Task: estimate the WC result for the (001) surface of Ti3CN2 (No. 71) (18.0 Å thin film).
Answer: workfunction 2.66 eV

Q: What does r2SCAN+D3(BJ) give for a 2D sheet of beta-indium monoselenide (2-layer slab)?
A: The electron affinity χ is 4.41 eV.
As measured, InSe (layered, R3m) has an electron affinity of 4.45 eV (few layers).

Task: estimate the DFT (PBEsol) result for NiCuSrAs2 (No. 119) (remark: without LO-TO splitting).
Answer: highest-frequency Γ mode without LO–TO splitting 228 1/cm

Task: estimate the optB88-vdW result for SnSi2Ge (No. 156).
Answer: mixing energy relative to SnSi3 and SnGe3 in the P3m1 structure 27.18 meV atom⁻¹

Q: What does PW91 give for ZrGe2Si3N8 (Pm)?
A: The electron band mass is 0.53 m₀.

Task: estimate the rVV10 result for a 2D sheet of 3R-niobium disulphide (No. 160) (3-layer slab).
Answer: N(E) within ~0.2 eV of E_F 0.976 states/eV per atom

Task: estimate the DFT (PBEsol) result for Ga2ScPO7 (No. 8) (remark: doubtful: it includes the strain energy of another functional's geometry).
Answer: formation enthalpy -2.40 eV per atom

Task: estimate the LAK result for a neutral In vacancy in Ba4In2S5Te2 (P4/mbm) (26-atom cell, from the pure elements) (remark: doubtful: it includes the strain energy of another functional's geometry).
Answer: defect formation energy 4.68 eV

Q: What does DFT-LDA give for AlSc3N4 (No. 215)?
A: The highest Γ-point phonon frequency of the simulation cell is 642.7 1/cm and the mixing energy relative to AlN and ScN in the F-43m structure is 70.69 meV atom⁻¹.

Q: What does LAK give for LuH2 (I4/mmm) (under -2% of biaxial strain in the (001) plane)?
A: The N(E) within ~0.4 eV of E_F is 0.171 states/eV per atom.

Task: estimate the AM05 result for Sc4Au4SnGe3 (P-43m) (remark: doubtful: it includes the strain energy of another functional's geometry).
Answer: mixing energy relative to ScAuSn and ScAuGe in the F-43m structure 10.69 meV atom⁻¹

Q: What does DFT (PBEsol) give for the (0001) surface of TaSi (P63/mmc) (4.9 Å film)?
A: The workfunction is 4.91 eV.

Q: What does rev-vdW-DF2 give for H5As2PO10 (P-1)?
A: The mixing energy relative to H5As3O10 and H5P3O10 in the P-1 structure is 45.06 meV atom⁻¹.

Q: What does PBE+D3(BJ) give for a 2D sheet of titanium tribromide (No. 148) (1L)?
A: The workfunction is 4.96 eV.

Task: estimate the SCAN result for the (11-20) surface of Mg4TeSe3 (No. 160) (10.8 Å thin film).
Answer: calculated minimum vertical band gap 2.684 eV

Q: What does DFT (PBEsol) give for potassium bismuth sulfide (No. 166)?
A: The formation enthalpy is -0.84 eV per atom.

Q: What does rev-vdW-DF2 give for Te_Se (site 4 of 4) in a sheet of GeSb2Se4 (1 out of 16) (remark: doubtful)?
A: The ionization potential (IP) is 4.85 eV.

Q: What does DFT (PBEsol) give for Pb_In in AlInN2 (No. 122) (1 in every 8, with +1.2% equibiaxial strain parallel to (001) in the ordered crystal's frame)?
A: The energy of substitution is 2.10 eV.

Task: estimate the DFT-LDA result for the (010) surface of tantala (No. 65) (12.9 Å thin film).
Answer: mean nearest-neighbor separation 1.921 Å, height difference between the highest and lowest nuclei in the film 10.94 Å and smallest interatomic separation 1.872 Å

Task: estimate the DFT (PBE) result for the (100) surface of zirconium orthosilicate (No. 119) (9.3 Å thin film).
Answer: calculated energy gap 2.66 eV
As measured, bulk ZrSiO4 (phase not stated) has a band gap of 6.5 eV.

Q: What does DFT (PBEsol) give for HfGeZrTiO8 (No. 82)?
A: The average volume per atom is 10.4 A^3/atom.

Q: What does DFT (PBE) give for W_Nb in niobium diantimonide (No. 12) (doped with 8.33% tungsten)?
A: The length of lattice vector a is 10.34 Å, the length of lattice vector b is 3.671 Å, the unit cell dimension c is 8.380 Å, the average distance from the dopant site to its 9 nearest neighbors is 2.926 Å and the relative variation of the volume per atom is -0.451 %.

Q: What does HSE06@PBE give for the (001) surface of orthorhombic perovskite sodium magnesium fluoride (5.3 Å thin film)?
A: The electron affinity χ is 1.74 eV.

Q: What does DFT (PBEsol) give for a (010) slab of NiHf (slab thickness of about 15 Å)?
A: The N(E) within ~0.2 eV of E_F is 0.737 states/eV per atom.